DFT results

PBE against the same mixture predicts that O₈Sm₂Sr₅ (P3̄m1) (compare: mixture) has a formation energy from competing phases (GGA-PBE) of 74 meV per atom.
HISS gives B₂SSe (R3m) a theoretical HISS band gap of 3.27 eV and a theoretical Eg^dir − Eg (HISS) of 1.37 eV.
Experimentally, HgSe4SnTl2 (I-42m) has a band gap of 1.26 eV. HSE06 predicts that HgSe₄SnTl₂ (C222) has a theoretical band gap Eg of 1.20 eV.
HSE06 gives MgCl₂·H₂O (P2₁) a theoretical band gap Eg of 6.77 eV.